Calculated properties

We ran GGA-PBEsol on orthorhombic As3 Ga1 In4 P2 [Imm2, #44] (+3% isotropic strain within the (001) plane) and found that its E_strain is 11.40 meV atom⁻¹ and its average in-plane stress (tensile positive) is 2.277 GPa.

Experimentally, In2S3 (tetragonal defect spinel, I41/amd) at ambient pressure has a highest zone-centre phonon of 367 cm⁻¹ (Raman scattering). When corundum-type In₂S₃ (pressure: 4 GPa) is calculated with PET-MAD-S 1.6 (machine-learned potential) (remark: without LO-TO splitting), the highest phonon wavenumber at q = 0 (without LO–TO splitting) is 374 cm⁻¹.

When orthorhombic C1 Hf1 N2 Nb3 [Imm2, #44] is calculated with MACE-MPA-0 (machine-learned potential), the Hill-averaged shear modulus GH is 113.3 GPa, the Hill-averaged Young's modulus is 296.4 GPa, the ν_VRH is 0.308, the polycrystalline P-wave velocity is 6.589 km/s, the polycrystalline shear wave velocity is 3.471 km/s and the Debye temperature from elastic wave velocities is 497.3 K.

We ran DFT-LDA on cubic Ge5 N8 Sn1 [F-43m, #216] (-1.6% isotropic strain within the (001) plane) and found that its computed band gap is 2.12 eV.